{"formula": "SrCe2Au6Ge6", "sg": "No. 69", "xc": "SevenNet-l3i5 (machine-learned potential)", "atomic volume [Å³ per atom]": 21}
{"formula": "Zn3Hg3Se4Te2", "sg": "Cm", "xc": "r2SCAN", "atomic volume [Å³ per atom]": 28}
{"formula": "SbPS3", "sg": "No. 31", "xc": "r2SCAN+D3(BJ)", "atomic volume [Å³ per atom]": 23}
{"formula": "ScCuS2", "sg": "No. 156", "xc": "r2SCAN+D3(BJ)-ATM", "atomic volume [Å³ per atom]": 18, "lab value": "volume 18.40 Å³/atom (diffraction)"}
{"formula": "SrCo2Ga5", "sg": "No. 71", "xc": "r2SCAN+rVV10", "atomic volume [Å³ per atom]": 17}
{"formula": "TaNb2MoAs4", "sg": "No. 1", "xc": "HSE06", "atomic volume [Å³ per atom]": 17}
{"formula": "GaBNP", "sg": "No. 12", "xc": "r2SCAN+D3(BJ)-ATM", "atomic volume [Å³ per atom]": 14}
{"formula": "V2MoPd", "sg": "No. 129", "xc": "PBEsol", "atomic volume [Å³ per atom]": 14}